DFT results

YNi4Al (space group P-6m2) by DFT (PBE) => volume 14.3 Å³ per atom
WNi (space group R-3m) by EAM (force field) (remark: doubtful: the cell is unstable against strain in DFT) => C44 42.17 GPa
TiVO4 (space group Cmmm) by AM05 => calculated Eg 0.00 eV
BaB2S4 (space group Cc) by MACE-MPA-0 (machine-learned potential) => volume 22.4 Å³ per atom [experimental value: volume = 20.99 Å³/atom (diffraction)]
Mg2GeZn2O5 (space group R3m), lattice fixed to that of Mg2CdZn2O5 by DFT (PBE) => effective mass of electrons 0.28 m_0
Ni5AuSn2 (space group Amm2) by vdW-DF-cx => volume 13.6 Å³ per atom
GaAl2N3 (space group Cmc2_1), -2.4% (001) biaxial strain by MACE-MPA-0 (machine-learned potential) => energy relative to the unstrained structure 17.97 meV/atom, average in-plane normal stress (+ tensile, − compressive) -11.45 GPa
InGaAl2N4 (space group P-42m), +1% biaxial strain in the (001) plane by DFT (PBEsol) => calculated Eg 1.87 eV
fluorite-type NiSi2 by optB86b-vdW => ΔEf -0.34 eV/atom [experimental value: formation enthalpy = -86.5 kJ/mol (298 K)]
Ge3Si5 (space group P3m1) by GW (G0W0@PBE) => calculated minimum direct energy gap 1.166 eV
ordered Hg0.5Zn0.5Se (space group P3m1), under 0.5 GPa by DFT (PBE) => cell parameter a 4.215 Å, length of lattice vector c 34.88 Å, ρ 6.561 g/cm³, average distance from each atom to its closest neighbor 2.557 Å, minimum first-shell coordination distance d_min of Hg 2.658 Å, maximum first-shell Hg–neighbour separation r_max 2.675 Å
Ga2AlP2As (space group P3m1) by DFT (PBE) => volume 21.8 Å³ per atom
LaYO3 (space group P-3m1) by PET-OMAD-S (machine-learned potential) (remark: doubtful: it relaxed to a cell whose proportions differ from the given one's by over 8%) => volume 15.2 Å³ per atom
Al6P5N (space group P31m), +1.2% (0001) biaxial strain by DFT (PBE) => energy relative to the unstrained structure 3.446 meV/atom, average in-plane normal stress (+ tensile, − compressive) 2.369 GPa
InSbSe3 (space group R3m) by GW (G0W0@PBE) => calculated Eg 0.74 eV [experimental value: InSbSe3 (Pnma): band gap = 0.92 eV (optical measurement)]
trigonal Se (space group P3_221), +1.6% equibiaxial strain in (10-10), other strain components zero by PBE+D3(BJ) (remark: without LO-TO splitting) => maximum zone-center phonon frequency (no LO-TO splitting) 200 cm⁻¹ [experimental value: unstrained Se (trigonal, P3121): highest zone-centre phonon = 237 cm⁻¹ (A1 Raman)]
MnSO4 (space group Cmcm) by DFT (LDA) => maximum spin magnetic moment on a single atom 4.811 μ_B [experimental value: ordered moment = 4.8 μB (for Mn, at 4.2 K, by neutron diffraction, on a polycrystal)]
tetragonal ZrOS, -3.6% (110) biaxial strain by DFT (PBEsol) => volume 12.8 Å³ per atom [experimental value: unstrained ZrOS (P213): volume = 15.40 Å³/atom (diffraction)]
A-La2O3, +0.75% (10-10) biaxial strain by DFT (PBEsol) (remark: without LO-TO splitting) => maximum zone-center phonon frequency (no LO-TO splitting) 437 cm⁻¹ [experimental value: unstrained La2O3 (P-3m1): highest zone-centre phonon = 408 cm⁻¹ (single crystal, Raman spectroscopy)]
PbSi9 (space group I-4) by DFT (PBE) => ρ 3.474 g/cm³, average distance from each atom to its closest neighbor 2.397 Å, cell parameter a 8.851 Å, length of lattice vector c 5.612 Å, ⟨d⟩ from the Pb site to its 4 NNs 2.653 Å
ZrTiNb2N4 (space group C2/m), +2% [100] uniaxial strain, lateral dimensions fixed by DFT (PBE) => average distance from each atom to its closest neighbor 2.184 Å, minimum first-shell coordination distance d_min of Ti 2.158 Å, maximum first-shell Ti–neighbour separation r_max 2.233 Å
Ga2AlAs3 (space group P3m1) by DFT (PBE) => volume 23.7 Å³ per atom
ordered W0.25Mo0.75S2 (space group Pmm2), +0.8% (001) biaxial strain by PBE+D3(BJ) => volume 17.5 Å³ per atom
AgCrSeTe (space group R3m), -1.5% (0001) biaxial strain by DFT (PBEsol) => magnetic moment 0.75 μB/atom